Calculated properties

At the r2SCAN level, Se₄V₃ (space group P6₃/m) shows a V/N of 19.0 Å³ per atom. As measured, Se4V3 (C2/m) has a volume of 18.24 Å³/atom (diffraction).

According to HSE06, HfVMnSi2 (space group C2/m) (remark: doubtful) has a V/N of 15.1 Å³ per atom.

According to PBEsol, a (010)-oriented film of CKNS (thickness ≈ 13 Å, Se substituted for the outermost S) has a mean nearest-neighbor separation of 1.722 Å, a vertical distance between the top and bottom atoms of 12.40 Å and a distance from a substituted site to the nearest host atom in the film of 1.780 Å.

At the SevenNet-0 (machine-learned potential) level, a Sn-on-Cu substitution in chalcopyrite copper gallium telluride (1/8 substitution) shows a ΔE_sub of 0.63 eV.

According to HSE06, the (100) surface of Na2CN2 (space group C2/m) (14.2 Å film) has a calculated minimum direct band gap of 3.655 eV.

At the rev-vdW-DF2 level, ordered Hf₀.₅Ti₀.₅Te₁.₂₅S₀.₂₅Se₀.₅ (space group P1) shows a heat of formation of -0.96 eV per atom.

At the r2SCAN+rVV10+SOC level, a neutral Zr vacancy (20-fold site) in Zr3Pd2Zn7 (space group C2/m) (36-atom cell, from the pure elements) (remark: doubtful: it includes the strain energy of another functional's geometry) shows a defect formation energy of 3.91 eV.

At the HSE06 level, ordered RuGe₀.₅Si₀.₅ (space group Fm3̄m) shows a DOS within ~0.2 eV of EF of 0.122 states/eV per atom.

At the PBEsol level, a Pb-on-Ag substitution in Ag₂Al₄Ga (space group R3̄m) (1/8 substitution) shows a ΔE_sub of 1.47 eV.

According to PBEsol, a (100) film of SrAl2Te4 (about 12 Å thick (on the ordered crystal's own axes), with Se for the outermost Te) has an EA of 3.49 eV.

At the HSE06 level, Fe substituting for Co in Mg2RuCoSb2 (space group C2/c) (1 in 4) (remark: doubtful: it includes the strain energy of another functional's geometry) shows a ΔE_sub of -1.01 eV.

According to r2SCANh, a neutral P-on-Ga antisite (site 2 of 4) in Ga4Al4P5As3 (space group Pmm2) (32-atom cell) (remark: doubtful) has a calculated largest spacing between adjacent energy levels near the Fermi level of 0.745 eV and a net spin magnetic moment per cell of 0.000 Bohr magnetons.

At the HSE06 level, the GeLaNNi₂(100) surface (space group Cmcm) (3.7 Å thick film) shows a calculated Eg of 0.00 eV.

According to BLYP, a (001)-oriented film of MgPtSc (~8 Å thick, indexed on the ordered crystal's axes, outermost Sc replaced by Hf) has a DOS within ~0.2 eV of EF of 0.850 states/eV per atom.

According to r2SCAN, the terbium(III) oxide(0001) surface (space group P3̄m1) (11.5 Å thick film) (remark: doubtful: the cells may be in different spin or electronic states, so their differences needn't come from the stated change) has a DOS within ~0.2 eV of EF of 1.968 states/eV per atom, a spin polarisation in the vicinity of the Fermi level of -100 % and a maximum site-projected spin moment of 5.896 Bohr magnetons.

At the PBEsol level, In substituting for Ge (site 1 of 3) in Pt2Ni12Ge7 (space group P-6) (1 in 14) shows a ΔE_sub of 1.37 eV.